Simulation summary

When LiCo2Ge (Fm-3m) is measured, the volume is 11.41 Å³/atom (diffraction). When LiCo₂Ge (Fm-3m) (compare: mixture) is calculated with PBEsol, the volume in PBEsol is 10.54 Å³ per atom and the formation energy in PBEsol is -0.250 eV per atom.
When LiPdH (P4/mmm) (compare: mixture) is calculated with PBEsol, the volume in PBEsol is 9.74 Å³ per atom and the formation energy in PBEsol is -0.424 eV per atom.
Experiment gives Lu2Ge2O7 (P41212) a volume of 12.57 Å³/atom (diffraction). When Lu2Ge2O7 (P41212) (compare: structure) is calculated with PBEsol, the volume in PBEsol is 12.53 Å³ per atom and the formation energy in PBEsol is -2.641 eV per atom.
We ran PBEsol on Ni₃CdInS₂ (R-3m) (compare: mixture) and found that its volume in PBEsol is 15.63 Å³ per atom and its formation energy in PBEsol is -0.436 eV per atom.
We ran PBEsol on LaZn2In2 (I4/mmm) (compare: elements) and found that its volume in PBEsol is 21.86 Å³ per atom and its formation energy in PBEsol is -0.435 eV per atom.
When Mg₃AlN₃ (R3m) (compare: mixture) is calculated with PBEsol, the volume in PBEsol is 11.85 Å³ per atom and the formation energy in PBEsol is -0.930 eV per atom.
As measured, TiS (P63/mmc) has a volume of 15.18 Å³/atom (diffraction) and a formation enthalpy of -269.8 kJ/mol (thermochemical tables of Kubaschewski et al.). We ran PBEsol on TiS (P63/mmc) (compare: structure) and found that its volume in PBEsol is 14.26 Å³ per atom and its formation energy in PBEsol is -1.590 eV per atom.
We ran PBEsol on TaNb₂O₃ (P4/mmm) (compare: mixture) and found that its volume in PBEsol is 12.26 Å³ per atom and its formation energy in PBEsol is -2.106 eV per atom.